Calculated properties

compound & symmetry & case & experimental value & method & remark & result \\
\hline
CdCN2 & R-3m & +2.4% shear, axes [11-20] and [0001] & - & GLLB-SC & - & calculated minimum direct band gap 3.960 eV \\
c-BN & - & +3.6% shear, axes [110] and [001] & BN (hexagonal (h-BN), P63/mmc): smallest direct gap = 6.4 eV (film, 300 K, photocurrent spectroscopy) & RS-DDH & - & calculated minimum direct band gap 10.37 eV; median energy of optical excitations 14.64 eV \\
CSe2 & P42/mnm & - & - & HSE06 & - & calculated minimum direct band gap 3.185 eV; hole conductivity effective mass (directional harmonic mean) 1.489 m_0 \\
C6H4F4Br2P2 & P-1 & - & - & rVV10 & - & calculated minimum direct band gap 2.866 eV \\
YScCS & P6_3mc & - & - & r²SCAN+rVV10+SOC & - & calculated minimum direct band gap 0.684 eV \\
MoSiGe & P3212 & +1.5% biaxial strain in the (11-20) plane & - & HSE06 & - & calculated minimum direct band gap 0.952 eV \\
Pb3Mg5S8 & P3m1 & - & - & HSE06 & - & calculated minimum direct band gap 1.898 eV \\
CdZrN2 & I4_1/amd & [001] axis strained uniaxially by +1.5% & - & HSEsol & - & calculated minimum direct band gap 2.523 eV \\
Yb2H3Br & P-3m1 & on the lattice of Eu2H3Br & - & HSE06 & 4f levels left out & calculated minimum direct band gap 2.871 eV \\
Ag2GeTe3 & Cmc2_1 & -3% equibiaxial strain in (100) & - & HSE06 & - & calculated minimum direct band gap 0.787 eV; elastic strain energy 12.07 meV/atom; direction-averaged in-plane stress σ_ip (positive for tension) -1.925 GPa \\
NaCuBi2O2S2 & P-4m2 & - & - & evGW0@r²SCAN & - & calculated minimum direct band gap 1.558 eV; median energy of optical excitations 5.356 eV \\
YAlCl6 & C2 & - & - & PBEsol0 & - & calculated minimum direct band gap 6.699 eV \\
PbCd3S2Se2 & R3m & - & - & HSE06 & - & calculated minimum direct band gap 2.016 eV \\
Sr4Zn2N2AsP & Pm & - & - & PBEsol0 & - & calculated minimum direct band gap 2.278 eV \\
CaO2 & I4_1/amd & - & - & HSE12 & doubtful & calculated minimum direct band gap 1.414 eV \\
C18H4Cl4N4S4 & P-1 & at 0.5 GPa & - & HSE06+D3 & - & calculated minimum direct band gap 2.051 eV \\